First-principles data

Formula  Symmetry  Case  Method  Remark  Calculated bandgap [eV]  lab value
TaMoS4  -  2D form, -1.6% in-plane biaxial strain  optB86b-vdW  -  0.00  -
wurtzite MgTe  P63mc  +1.5% biaxial strain in the (0001) plane, other dimensions held  HSE06@PBE  -  2.95  unstrained MgTe (β, wurtzite, P63mc): band gap = 3.49 eV (direct)
mercury oxide  P3221  -  r²SCAN+D3(BJ)  -  1.40  HgO (Pnma): band gap = 2.19 eV (powder, photoconductivity)
Pt2GeSi  P21  -  rev-vdW-DF2  -  0.00  -
CoPt3GeSi3  Pm  +2% isotropic strain within the (010) plane  DFT (PBE)  -  0.00  -
B2NAs  P-4m2  [001] axis strained uniaxially by -1%  rVV10  doubtful: so small a gap may close between the k-points  0.10  -
Au2Na  Fd-3m  [110] axis strained uniaxially by +0.75%  DFT (PBE)  -  0.00  -
HfNb3O8  Pmmm  -  DFT (PBE)  -  0.00  -